Calculated properties

PBEsol gives a neutral antimony vacancy (VSb) in Sc₃C₂Sb [P6₃/mmc, no. 194] (36-atom cell, μi = μi(pure element)) a defect formation enthalpy ΔHf of 1.35 eV. HISS gives Mn₂Zn₅ [C2/c, no. 15] (remark: not the ground state) a magnetic moment of 1.19 μB/atom. PET-OMat-S (machine-learned potential) predicts that CdIn₂SnAs₄ [I4̄2m, no. 121] has an enthalpy of formation of -0.18 eV per atom. HISS predicts that a (001) slab of NiBiSe [P2₁3, no. 198] (d_slab = 9.2 Å) has a work function φ of 4.64 eV. N12 predicts that the (001) surface of Hf2TaNbGe2 [Immm] (22.0 Å film) has a DOS within ~0.2 eV of EF of 0.617 states/eV per atom. r2SCAN+SOC predicts that HfZr₄TiN₆ [P4mm, no. 99] has a DOS within ~0.4 eV of EF of 0.353 states/eV per atom. r²SCAN gives neutral scandium on the indium site (ScIn) (site 1 of 3) in YSc₂In₃N₆ [P4mm, no. 99] (48-atom cell, μi = μi(pure element)) a defect formation enthalpy ΔHf of -4.43 eV. HSE06 gives neutral silver on the yttrium site (AgY) in Y₂AgGe₂ [P4/mbm, no. 127] (simulation box of 30 atoms) a DOS within ~0.4 eV of EF of 0.347 states/eV per atom. PBEsol gives Pt₃Ir₂Co [Cmmm, no. 65] a magnetic moment of 0.40 μB/atom. PBEsol predicts that a (112̄0) slab of Ga₄AlP₃As₂ [R3m, no. 160] (d_slab = 3.9 Å) has an ionization potential of 5.53 eV. r²SCAN gives a neutral Ga vacancy (site 4 of 5) in Ga5AlP3Sb3 [Pmm2] (24-atom cell) a mean radial shift ⟨Δr⟩ of the defect's first neighbours (negative if inward) of 0.034 Å and a largest displacement of a host atom of 0.144 Å. PBEsol predicts that a (001) slab of Ca₃MgIn [Cmcm, no. 63] (d_slab = 8.2 Å) has a work function φ of 3.21 eV. r2SCAN+D3(BJ)-ATM predicts that cadmium at the zinc position (CdZn) in KZn₂BO₃Br₂ [R32, no. 155] (1-in-14 replacement) has an energy of substitution of 0.81 eV. PBE0-1/3 predicts that a neutral O vacancy in AgMnO2 [C2/m] (36-atom cell) (remark: not the ground state) has a calculated largest energy gap near the Fermi level of 2.120 eV, a calculated energy of the lowest unoccupied state relative to the highest occupied state of 2.120 eV, a total magnetic moment per cell of 36 μ_B and a largest atomic spin magnetic moment of 3.986 μ_B. Measurements on undoped AgMnO2 (C2/m) find a band gap of 1.43 eV (powder, indirect optical transition). r²SCAN gives Ta₂MoVS₈ [Pmm2, no. 25] a DOS within ~0.4 eV of EF of 0.318 states/eV per atom, a spin polarization ratio near the Fermi energy of -10.91 % and a largest atomic spin magnetic moment of 1.300 μ_B. r²SCAN predicts that a (001) slab of La₅Ir₂ [C2/c, no. 15] (d_slab = 7.3 Å) has a work function φ of 2.87 eV. r²SCAN predicts that LaGaAl₃ [I4mm, no. 107] has an a-axis lattice constant of 4.319 Å and a lattice constant c of 11.10 Å. r²SCAN predicts that Nb substituting for Hf (site 2 of 2) in Hf3ZrO8 [I-42m] (1 in 12) has a total magnetic moment per cell of 1 μ_B. HSE06 predicts that a (110) slab of hafnium monosulfide (HfS) [I4₁md, no. 109] (d_slab = 13.1 Å) has a calculated energy band gap of 0.34 eV. HSE06 predicts that the (010) surface of K2Ti2O5 [C2/m] (5.7 Å film) has an electron affinity (EA) of 1.23 eV. r2SCAN+D3(BJ) gives gold at the zirconium position (AuZr) in scheelite-type zirconium silicate (1-in-8 replacement) a calculated largest energy gap near the Fermi level of 3.054 eV and a calculated energy of the lowest unoccupied state relative to the highest occupied state of 0.323 eV. Experiment gives undoped ZrSiO4 (body-centred tetragonal, I41/amd) a band gap of 6.5 eV (approximate). r2SCAN+SOC predicts that the (001) surface of Pd5Se2 [C2/c] (10.9 Å film) has a DOS within ~0.2 eV of EF of 0.429 states/eV per atom. HSE06 gives NaAgF₄ [Fmmm, no. 69] a calculated largest energy gap near the Fermi level of 4.307 eV and a calculated energy of the lowest unoccupied state relative to the highest occupied state of 3.214 eV. HSE06 predicts that a neutral niobium vacancy (VNb) in Ti₄NbCN₄ [R3m, no. 160] (40-atom cell, μi = μi(pure element)) (remark: doubtful: it includes the strain energy of another functional's geometry) has a defect formation enthalpy ΔHf of 1.26 eV.